{"formula": "Sr2YTaO6", "sg": "P21/c", "experiment": "volume = 14.04 Å³/atom (293 K, diffraction)", "xc": "HSE06", "volume [Å³ per atom]": 14}
{"formula": "Mn4FeRu3Ni4Ga4", "sg": "#215", "xc": "r2SCAN", "volume [Å³ per atom]": 12}